Simulation summary

Within r2SCAN meta-GGA, MnFeBO4 [Pnma] is found to have a net spin moment of 0.0 Bohr magnetons per atom. AlMoN2 [P-3m1] (at 1.5 GPa) was studied in DFT (PBEsol), where its lattice parameter along the a axis equals 2.818 Å, its c equals 5.264 Å, its calculated density equals 6.922 g/cm^3, its mean nearest-neighbour distance equals 2.050 Å, its shortest Mo–X distance (X in the first shell) equals 2.187 Å and its maximum distance from Mo to its first-shell neighbors equals 2.187 Å. BaAg2SnS4 [I222] was studied in DFT (PBEsol), where its theoretical minimum direct energy gap equals 0.913 eV. Within DFT (PBEsol), a two-dimensional structure of ScSbSeTe₂ (+4% in-plane biaxial strain) (remark: doubtful) is found to have an electron affinity (EA) of 4.4 eV. ScFeO₃ [Cc, monoclinic] was studied in PBE+U, where its largest local magnetic moment (spin contribution) equals 4.250 μ_B. Experiment gives ScFeO3 (R3c) an ordered moment of 3.71 μB (for Fe, roughly, at 5 K). Ca2ScVO6 [I4/m] (+2% biaxial strain in the (001) plane) was studied in r2SCAN+rVV10, where its volume per atom equals 12 Å³/atom. Au₄InSn [R3, rhombohedral] was studied in PET-OMAD-S (machine-learned potential) (remark: without LO-TO splitting), where its highest-frequency Γ mode without LO–TO splitting equals 180 1/cm. Within DFT (PBE), Mo₂Ni₆P₃ [Pmmn, orthorhombic] is found to have a largest local magnetic moment (spin contribution) of 0.000 μ_B. Within DFT (PBE), TaNb₂C₃ [Immm, orthorhombic] (biaxial ε∥ = -1%, (001) plane) is found to have an electronic density of states near the Fermi level (within about 0.2 eV) of 0.319 states/eV per atom. Au₃Al₂GaSe₆ [Cm, monoclinic] was studied in MS2, where its electronic density of states near the Fermi level (within about 0.4 eV) equals 0.258 states/eV per atom. Within DFT (PBE), a two-dimensional structure of NbWS₄ (+1.6% in-plane biaxial strain) is found to have an electronic density of states near the Fermi level (within about 0.2 eV) of 0.425 states/eV per atom, an E(ε) − E(0) of 6.652 meV atom⁻¹ and an average in-plane stress (tensile positive) of 2.349 N/m. Zr₂CN [P4/mmm, tetragonal] was studied in DFT-LDA, where its electronic density of states near the Fermi level (within about 0.4 eV) equals 0.255 states/eV per atom. TiGaSb [Fdd2, orthorhombic] (biaxial ε∥ = +2.4%, (010) plane) was studied in DFT (PBEsol), where its volume per atom equals 19 Å³/atom. HoMo₂Fe₁₀ [Immm, orthorhombic] was studied in DFT (PBE), where its formation enthalpy equals 0.0 eV per atom. Au₄AsF [P4̄3m, cubic] was studied in PET-MAD-S 1.6 (machine-learned potential) (remark: doubtful: the cell is unstable against strain in DFT), where its single-crystal elastic constant C11 equals 54.78 GPa, its single-crystal elastic constant C12 equals 64.89 GPa and its single-crystal elastic constant C44 equals -10.81 GPa. A two-dimensional structure of Ge₂SSe (+1% in-plane biaxial strain) was studied in DFT-LDA (remark: without LO-TO splitting), where its highest-frequency Γ mode without LO–TO splitting equals 315 1/cm.